DFT results

Experiment gives GeSe2O6 (P21/c) a band gap of 5.27 eV (powder, optical diffuse reflectance). When GeSe₂O₆ [P2₁/c, No. 14] is calculated with HSE06@PBE, the calculated energy gap is 5.7 eV.
We ran r2SCAN on CoCu [P3m1, No. 156] (+1.5% biaxial strain in the (0001) plane) and found that its net spin moment is 0.9 μB per atom.
We ran PBE on MoRe [P3m1] (at 4 GPa) and found that its lattice parameter along the a axis is 2.765 Å, its cell length c is 9.214 Å, its crystallographic density Dx is 15.36 g/cc, its ⟨dNN⟩ is 2.734 Å, its smallest first-neighbour distance of molybdenum is 2.765 Å and its longest Mo–neighbour distance in the first coordination sphere is 2.885 Å.
We ran PBEsol on Y2InGaO6 [P-6m2] and found that its elastic tensor component C13 is 127.0 GPa, its elastic tensor component C33 is 223.2 GPa, its elastic tensor component C44 is 79.76 GPa, its Poisson's ratio νH in the Hill approximation is 0.325, its polycrystalline longitudinal sound velocity is 6.561 km/s and its isotropic aggregate VS is 3.338 km/s.